Benchmark for KPb (I41/acd)

Volume: calculated: r2SCAN meta-GGA 40.1 Å³/atom | lab: 39.21 Å³/atom (diffraction)